PBEsol gives BaFeLaMg2 (P4/mmm) (Pmmm configuration) a theoretical band-gap energy of 0.00 eV.
r2SCAN gives MnPb3S2Te2 (R-3m) a theoretical band-gap energy of 0.55 eV.
PET-OMat-S (machine-learned potential) predicts that CoPt2W (Cmcm) has a mean atomic volume of 14.3 A^3/atom.
SCAN+rVV10 gives Al2BaBi2O7 (R32) (remark: doubtful: it includes the strain energy of another functional's geometry) an E_f of -2.45 eV atom⁻¹.
PBEsol gives O7Ru2Sr3 (I4/mmm) (under biaxial strain of -1.6% in the (001) plane) a net magnetic moment μ of 0.14 Bohr magnetons per atom.
LDA predicts that LiO6Pb2Sc (R3) (remark: doubtful) has a m_h* (harmonic average over directions) of 2.423 m0.
PBEsol+SOC gives Fe3Pd (Pmmn) a density of states within about 0.2 eV of the Fermi energy of 1.090 states/eV per atom, a maximum local spin moment of 2.828 μB and a largest magnitude of the atomic orbital moment μ_L of 0.065 μB.
r2SCAN gives C5Pb3Si4 (P3m1) a density of states within about 0.4 eV of the Fermi energy of 0.254 states/eV per atom.
r2SCAN predicts that HfIrSb (P-42m) has a density of states within about 0.4 eV of the Fermi energy of 0.246 states/eV per atom and a relative energy E_rel (reference: F-43m ordering) of 282.1 meV atom⁻¹.
PET-OMat-S (machine-learned potential) predicts that Ge2MoSi4W2 (Fmm2) has a mean atomic volume of 14.2 A^3/atom.
HSE06 gives ordered NiGe0.5Si0.5 (P4/nmm) (under biaxial strain of +3% in the (001) plane) a density of states within about 0.2 eV of the Fermi energy of 0.246 states/eV per atom.
DD-r²SCANH predicts that Cs2F6LiRh (P-3m1) (-2% [11-20] uniaxial strain) has a theoretical band-gap energy of 7.79 eV.
r2SCAN predicts that cubic perovskite NbO3Sr (Pm-3m) has a mean atomic volume of 13.2 A^3/atom. When NbO3Sr (Pnma) is measured, the volume is 13.07 Å³/atom (diffraction).
r2SCAN predicts that Li6O6U (R-3m) (+3% [1-100] uniaxial strain) (remark: without LO-TO splitting) has a highest Γ-point phonon frequency of 713 cm-1.
r2SCAN predicts that NiPd2RuSi4 (Pm) (+1% [010] uniaxial strain) has a theoretical band-gap energy of 0.00 eV.
MVS gives TiSn3S7Se (R3m) (-1% uniaxial strain along [0001]) a theoretical smallest direct gap of 1.068 eV.
r2SCAN gives C4MgN8Sn3 (R-3m) (same cell size and shape as MgZn3C4N8) a theoretical band-gap energy of 0.00 eV.
PBEsol predicts that CdLi2MgN2 (R3m) has an E_f of -0.35 eV atom⁻¹.
HSE06 predicts that ZnN6 (C2) (-3% biaxial strain in the (001) plane) has a unit-cell parameter a of 10.83 Å, a unit cell dimension b of 5.577 Å, a cell parameter along the c axis of 7.477 Å, a D_calc of 2.469 g/cm³, an average nearest-neighbor distance of 1.279 Å and a shortest bond length from N to its first coordination sphere of 1.133 Å.
MACE-MPA-0 (machine-learned potential) predicts that Al2Co (Fm-3m) (remark: without LO-TO splitting) has a highest Γ-point phonon frequency of 280 cm-1.
HISS predicts that Ni4Cu3 (I4/mmm) (+1.5% biaxial strain in the (001) plane) has a net magnetic moment μ of 0.43 Bohr magnetons per atom.
r2SCAN predicts that CdO6SnZn3 (R3m) (remark: doubtful: the gap is so narrow that the bands may be inverted) has a m_h* (harmonic average over directions) of 0.355 m0.
r2SCAN predicts that LaO3V (C2/m) has an E_f of -3.27 eV atom⁻¹.
LDA (VWN) gives Cr3Si (Fm-3m) a density of states within about 0.2 eV of the Fermi energy of 1.016 states/eV per atom, a mean Fermi speed of 2.697 10⁵ m/s, a DOS spin polarization near E_F of -3.96 % and a maximum local spin moment of 0.451 μB.